Computed values

Q: What does DFT (PBEsol) give for Cs2KIn2I5 (C2/m, #12)?
A: The mean atomic volume is 46 Å³/atom.

Task: estimate the DFT (PBEsol) result for BaCa2P2 (P-3m1) (remark: without LO-TO splitting).
Answer: highest-frequency Γ mode without LO–TO splitting 247 cm-1

Q: What does DFT (PBEsol) give for Ba2ZrPdO6 (Fm-3m, #225) (remark: doubtful)?
A: The electron effective mass m* is 0.38 m_e.

Task: estimate the DFT (PBEsol) result for Mg2NF (I4_1/amd, #141).
Answer: length of lattice vector a 4.181 Å, unit-cell edge length c 10.02 Å, crystallographic density D_x 3.095 g/cc, mean nearest-neighbor separation 2.123 Å, smallest first-neighbour distance of magnesium 2.123 Å and distance from magnesium to the furthest atom in its first coordination sphere 2.137 Å
In the lab, it shows a = 4.186, c = 10.042 Å (diffraction) and a density of 3.07 g/cm³ (tetragonal, X-ray density, powder X-ray diffraction).

Q: What does DFT (PBEsol) give for M'-type LuTaO4 (+1.2% equibiaxial strain in (100)) (remark: without LO-TO splitting)?
A: The highest-frequency Γ mode without LO–TO splitting is 804 cm-1.

Q: What does EAM (force field) give for Ag3Pd (Pm-3m, #221)?
A: The mean atomic volume is 16 Å³/atom.

Q: What does DFT (r2SCAN) give for SnZn3SSe3 (Pmm2, #25)?
A: The lowest zone-centre optic mode frequency (negative when imaginary) is -61.10 cm-1, the ⟨ε_∞⟩ is 7.512 and the mean long-wavelength refractive index is 2.741.

Task: estimate the SOGGA result for AuAg2 (C2/m, #12).
Answer: calculated energy gap 0.0 eV

Task: estimate the DFT (PBEsol) result for ZrHf3C4 (Cmmm, #65).
Answer: total EPC strength λ 0.178 and electronic MFP λ_e (T = 300 K) 22.55 nm

Task: estimate the MACE-MPA-0 (machine-learned potential) result for Ta2Cu3IrAl2 (P4mm, #99).
Answer: G_Hill 78.69 GPa, Young's modulus E in the Hill approximation 205.2 GPa, c11 273.9 GPa, c12 130.1 GPa, c13 139.1 GPa and c33 212.8 GPa

Task: estimate the PET-MAD-S 1.6 (machine-learned potential) result for Fr2RbBiH3F3 (Fmm2, #42).
Answer: E_f -1.4 eV atom⁻¹

Q: What does DFT (r2SCAN) give for W2Nb (Cmcm, #63) (-2.4% equibiaxial strain in (100))?
A: The lowest zone-centre optic mode frequency (negative when imaginary) is 123.1 cm-1.

Task: estimate the HLE16 result for Na3GaI4 (I4/mmm, #139).
Answer: electron effective mass m* 0.45 m_e

Task: estimate the EAM (force field) result for TaW5 (Cmmm, #65) (-3.6% [001] uniaxial strain) (remark: without LO-TO splitting).
Answer: highest-frequency Γ mode without LO–TO splitting 242 cm-1

Task: estimate the GFN1-xTB (tight binding) result for B2NP (Pmn2_1, #31) (remark: without LO-TO splitting).
Answer: highest-frequency Γ mode without LO–TO splitting 962 cm-1

Task: estimate the SCAN+rVV10 result for IrTeS2 (C2/m, #12).
Answer: density of states within about 0.4 eV of the Fermi energy 0.260 states/eV per atom

Q: What does HISS give for CaNbNO2 (I4cm, #108) (remark: doubtful)?
A: The hole conductivity effective mass (directional harmonic mean) is 0.502 m_e.

Task: estimate the HISS result for Sn2S3Se (Ima2, #46) (-1% equibiaxial strain in (001)).
Answer: calculated minimum direct energy gap 1.808 eV

Q: What does hybrid DFT (HSE06) give for CaPdSn (P4/nmm, #129)?
A: The incompressibility is 54 GPa.

Task: estimate the PET-MAD-S 1.6 (machine-learned potential) result for HfPtGe (P-62m, #189).
Answer: lowest zone-centre optic mode frequency (negative when imaginary) 43.16 cm-1

Task: estimate the HISS result for CaLa2SnN (P4/mmm, #123).
Answer: calculated energy gap 0.0 eV

Q: What does vdW-DF3-opt2 give for Ba2LiAuAs2 (P-6m2, #187) (-2% equibiaxial strain in (10-10))?
A: The density of states within about 0.2 eV of the Fermi energy is 0.021 states/eV per atom.

Q: What does DFT-LDA give for Cs2GeP2 (Ibam, #72)?
A: The E_f is -0.5 eV atom⁻¹.

Task: estimate the hybrid DFT (HSE06) result for GaAl4Sb5 (I-4, #82).
Answer: calculated energy gap 1.7 eV
In experiments on Al0.8Ga0.2Sb (alloy, F-43m), the band gap is 1.49 eV (300 K, cast ingot, p-type 8.6e17 to 2.8e18 cm-3, optical).